Simulation summary

[r2SCAN] In4Sn2SeS in I-4: average volume per atom = 32.1 Å3/atom
[PBEsol] orthorhombic C1 Si1 in I212121, no. 24, ε_biax = +0.5% in the (001) plane: average volume per atom = 10.9 Å3/atom; vs measured: unstrained C1 Si1 (R3m): volume 10.33 Å³/atom (diffraction)